[DFT-r2SCAN] V4Ag11KO16 [Pbca]: formation energy = -1.36 eV per atom
[QSGW with the vertex] chernovite (YAsO4), r²SCAN-relaxed geometry: computed band gap = 7.93 eV
[PET-MAD, harmonic, on a structure that the potential relaxed and DFT didn't] ZrSiS [P4/nmm] (remark: without LO-TO splitting): highest zone-center phonon frequency = 325 cm⁻¹ [experiment: highest zone-centre phonon = 347 cm⁻¹ (tetragonal PbFCl-type, single crystal, 300 K, Raman spectroscopy)]
[r²SCAN+D4] NaClO3 [P2_13]: bulk modulus = 32 GPa [experiment: bulk modulus = 25.58 GPa (cubic, 298 K, adiabatic, from single-crystal constants, ultrasonic pulse)]